Calculated properties

At the LDA level, trigonal GeSSe [P-3m1] shows a C33 of 33.53 GPa, a C44 of 10.53 GPa and a ν_VRH of 0.284.
According to MS2, rhombohedral CaMg [R-3m] (C2/m configuration) has a DOS within ~0.4 eV of EF of 0.889 states/eV per atom.
At the MACE-MPA-0 (machine-learned potential) level, trigonal TaSi2CGe2 [P3m1] (biaxial ε∥ = -1.5%, (0001) plane) shows an elastic strain energy of 2.488 meV per atom and a mean biaxial stress (tension positive) of -1.477 GPa.
According to PBE, tetragonal In3As2Sb [I-4m2] has a theoretical bandgap energy of 0.00 eV.
According to PBE+U, trigonal NaMgVF6 [P-31c] has a theoretical gap between occupied and unoccupied bands at the sampled k-points (may overestimate the band gap, reported as 0 below 0.1 eV) of 2.58 eV.
At the PBEsol level, O3-type NaCrS2 [R-3m] (-2% biaxial strain in the (0001) plane) shows a lattice strain perpendicular to the (0001) planes of 1.584 %.
At the PBE level, HfZr4CN4 [R3m] (+3% biaxial strain in the (0001) plane) shows a lattice strain perpendicular to the (0001) planes of -2.061 %.
According to GW (G0W0 from PBE), BaSnTi2O6 [Imm2] has a theoretical minimum direct band gap of 3.540 eV.
According to PET-OMat-S+D3(BJ) (machine-learned potential), trigonal HgTe [P3221] has an average volume per atom of 30.4 Å^3/atom. Measurements on HgTe (F-43m) find a volume of 33.50 Å³/atom (diffraction).
At the PBEsol level, monoclinic Zr3Ti4N7 [C2/m] (+0.8% uniaxial deformation along [001]) shows a theoretical bandgap energy of 0.00 eV.
At the r2SCAN level, CdZn2Sc2O6 [R3m] shows a hole effective mass (harmonic mean over directions) of 1.026 m_0.
At the GFN1-xTB (tight binding) level, tetragonal In5Ga3N8 [P-4] (biaxial ε∥ = +1%, (001) plane) shows an average volume per atom of 15.6 Å^3/atom.
At the PBE level, rhombohedral In5P3As2 [R3m] shows a formation enthalpy of -0.23 eV/atom.
At the r2SCAN+rVV10 level, tetragonal CuGeO2 [P4mm] (at 1 GPa) shows an average volume per atom of 13.3 Å^3/atom.
At the PBEsol level, orthorhombic InGa2As3 [Imm2] (at 1.5 GPa) shows a largest Ga–ligand distance in the first coordination shell of 2.451 Å and a (V − V0)/V0 of -2.224 %.
According to HSE06, a two-dimensional crystal of W2Se3S has a theoretical bandgap energy of 2.14 eV.
According to SevenNet-l3i5 (machine-learned potential), orthorhombic Ca3HfZr2O9 [Cmmm] has a formation enthalpy of -3.14 eV/atom.
At the PBEsol level, a two-dimensional crystal of SnS2 (remark: without LO-TO splitting) shows a highest phonon wavenumber at q = 0 (without LO–TO splitting) of 357 cm-1.
At the HSE06 level, orthorhombic CrSBr [Pmmn] (treated as non-magnetic) (remark: doubtful: it includes the strain energy of another functional's geometry) shows an energy relative to the FM-initialized state of 3256 meV per Cr atom.
At the PBE level, cubic K3SbS4 [I-43m] shows a theoretical minimum direct band gap of 2.240 eV.
At the HSE06 level, a sheet of GeSe (+0.75% uniaxial strain along a shortest lattice vector) shows a CBM depth below vacuum of 3.21 eV.
According to PBE, rhombohedral MgCd2Zn2S5 [R3m] (at 6 GPa) has a unit cell dimension a of 3.889 Å, a c of 48.42 Å, a theoretical density of 4.243 g/cm^3, an avg. NN distance rNN of 2.357 Å, a shortest center-to-vertex distance in the S coordination polyhedron of 2.290 Å and a largest S–ligand distance in the first coordination shell of 2.481 Å.
At the PBEsol level, CoNiGeSi [P21] (+2% biaxial strain in the (001) plane) shows a largest Co–ligand distance in the first coordination shell of 2.847 Å and a lattice strain perpendicular to the (001) planes of -1.878 %.
At the PBE level, orthorhombic Ta6Cr3Co3C2 [Imm2] shows a maximum spin magnetic moment on a single atom of 0.010 μB.
According to MS2, AgPd2AuSn2 [P3m1] has a DOS within ~0.2 eV of EF of 0.298 states/eV per atom.
According to PBEsol, hexagonal BaAu5 [P6/mmm] has an average volume per atom of 21.5 Å^3/atom. In the lab, it shows a volume of 21.23 Å³/atom (diffraction).
According to r2SCAN, monoclinic Sr3VSn2O9 [C2/c] has a maximum spin magnetic moment on a single atom of 0.980 μB.
At the AM05 level, anatase-type SnO2 shows an average volume per atom of 13.8 Å^3/atom. Experiment gives SnO2 (P42/mnm) a volume of 11.92 Å³/atom (diffraction).
At the PET-OMat-S (machine-learned potential) level, monoclinic Ti4Si3Ge [P2/m] (biaxial ε∥ = -0.5%, (001) plane) shows an average volume per atom of 15.0 Å^3/atom.
According to PBE, cubic perovskite CaHfO3 (at 6 GPa) has an average volume per atom of 13.5 Å^3/atom.
At the PBEsol level, Ca2RuO4 [Cmce] (+0.75% uniaxial strain along [010]) shows a magnetization M of 0.17 μ_B/atom.
According to PET-MAD-S 1.6 (machine-learned potential), rhombohedral Li4AgCuP2 [R3m] has a lowest optical phonon frequency at Γ (imaginary shown as negative) of 64.19 cm-1.